r²SCAN predicts that Pt7PdGeSi7 (Pm, no. 6) (+3% biaxial strain in the (001) plane) has a mean atomic volume of 16 Å³ per atom.

GGA-PBE gives CSi3 (P3m1, no. 156) (-1.2% uniaxial strain along [0001]) a mean atomic volume of 15 Å³ per atom.

LDA predicts that Al4AsN3 (P-43m, no. 215) has a mean atomic volume of 13 Å³ per atom.

LDA predicts that TiVO4 (P21/c, no. 14) (+1.5% biaxial strain in the (001) plane) has a longest O bond length in the first coordination shell of 1.969 angstrom and a relative change in the (001) interplanar spacing of -1.180 %.

revTPSS gives Ru3Co5 (Pmm2, no. 25) a computed band gap of 0.0 eV.

GGA-PBEsol gives Si3GeSn2 (I-4m2) (at 1 GPa) a dilatation ΔV/V of -1.425 %.

GGA-PBE predicts that TiPd5 (F-43m, no. 216) has a mean atomic volume of 16 Å³ per atom.

GGA-PBE gives Pb2SiN2Cl2 (C2/m, no. 12) (at 2 GPa) a mean atomic volume of 21 Å³ per atom.

GW (G0W0 from PBE) gives ordered GaTe0.5Se0.5 (P-6m2, no. 187) (at 4 GPa) (remark: doubtful: the step to a band edge, which was taken from another method's bands, may not hold here) a computed band gap of 0.6 eV. Experimentally, GaTe0.5Se0.5 (alloy, monoclinic, C2/m) has a band gap of 1.8 eV (nanostructure, photoluminescence).

r²SCAN gives Na6Ti2VF18 (P-3m1) a computed k-mesh bandgap (can be wider than the actual bandgap, values under 0.1 eV given as 0) of 0.88 eV.

GGA-PBEsol gives t-ZrO2 (+2% biaxial strain in the (110) plane) a mean atomic volume of 11 Å³ per atom. As measured, unstrained ZrO2 (P42/nmc) has a volume of 11.16 Å³/atom (diffraction).

GGA-PBEsol predicts that rock-salt YAs (Fm-3m, no. 225) (-1.5% uniaxial strain along [001]) has a crystallographic density Dx of 5.806 g/cm³, a mean NN distance of 2.830 angstrom, a min. As–1NN distance of 2.830 angstrom, a longest As bond length in the first coordination shell of 2.877 angstrom and an average transverse strain of 0.161 %. As measured, unstrained YAs (cubic, Fm-3m) has a density of 5.59 g/cm³.

HSE06@PBE predicts that Ga4Te2SeS (Cm, no. 8) has a computed band gap of 1.1 eV.

LDA gives RbF (Fm-3m) (-1% uniaxial strain along [110]) a crystallographic density Dx of 4.258 g/cm³, a mean NN distance of 2.729 angstrom, a min. F–1NN distance of 2.729 angstrom, a longest F bond length in the first coordination shell of 2.735 angstrom and an average transverse strain of 0.352 %. When unstrained RbF (rock salt, Fm-3m) is measured, the density is 3.843 g/cm³ (300 K, X-ray density).

HSEsol gives B4 MgSe (+5.4% shear strain between [0001] and [11-20]) a computed band gap of 3.4 eV. Experiment gives unstrained MgSe (zinc blende, F-43m) a band gap of 4.05 eV (300 K).

LDA gives NbFeSb (F-43m, no. 216) an arithmetic mean of the Voigt and Reuss shear moduli of 93.42 GPa, a Hill-averaged Young's modulus of 242.5 GPa, a C11 of 364.6 GPa, a C12 of 117.9 GPa and a C44 of 77.48 GPa.